Bi2SrBaOSe4 (space group P2_1/m)
functional: DFT (r2SCAN)
mass per unit volume: 5.94 g/cm³
cohesive energy E_c: 3.87 eV atom⁻¹

Sn13Fe4Ca3 (space group Pm-3n)
functional: DFT (LDA)
enthalpy of formation: -0.25 eV atom⁻¹

Pd3RuP5 (space group Cc)
functional: r2SCAN+rVV10
mass per unit volume: 6.82 g/cm³
signed distance to the hull of all other phases (positive above): 76 meV per atom
cohesive energy E_c: 4.69 eV atom⁻¹
electronic density of states at the Fermi level N(E_F): 0.20 per eV per atom

Cu4Mn3Si(11-20) surface (space group P-6m2)
functional: DFT (r2SCAN)
surface energy σ: 1.44 J/m^2

IrTl6O12 (space group R-3)
functional: hybrid DFT (HSE06)
theoretical direct band gap: 0.89 eV

GaFe2YC (space group Cmcm), double counting: fixed, bands: pbesol, kelvin: 600
functional: PBEsol+DMFT at 600 K with a fixed double counting
magnetic-ion contribution to the states at the poorer edge of the DMFT gap (0 if there is no gap or a wide band sets it): 0.00 %

Pd2CoCa2Si(20-1) surface (space group C2/m), without spin polarization
functional: DFT (PBEsol)
surface energy σ: 1.18 J/m^2

SrC2 (space group Pa-3)
functional: diffusion Monte Carlo on cohesion (with LDA's fixed nodes, against r2SCAN+rVV10)
DMC correction to the cohesive energy: -0.15 eV atom⁻¹

Ag3Cl2F (space group I4/mmm)
functional: AFQMC on cohesion (against r2SCAN)
ΔE_coh (AFQMC − DFT): 0.03 eV atom⁻¹

Na3CoC2O6Cl (space group Fd-3)
functional: r2SCAN+U
volume per atom: 13.2 Å³/atom
measured: volume = 13.18 Å³/atom (123 K, diffraction)

Ni7IrTa4Te8 (space group Cm)
functional: DFT (r2SCAN)
magnetic moment per atom: 0.00 μB per atom

NbPSe (space group Immm)
functional: r2SCAN+rVV10
magnetic moment per atom: 0.00 μB per atom

HB3O5 (space group P2_1)
functional: DFT (r2SCAN)
shear elastic modulus: 139 GPa
elastic modulus (E): 325 GPa

Pd6Si (space group Cmcm)
functional: DFT (r2SCAN)
volume per atom: 14.8 Å³/atom

tetragonal Mn2B (space group I4/mcm), (001) surface
functional: DFT (r2SCAN)
surface energy σ: 2.80 J/m^2

TcZn6O8 (space group Fm-3m)
functional: DFT (r2SCAN)
bulk modulus K: 161 GPa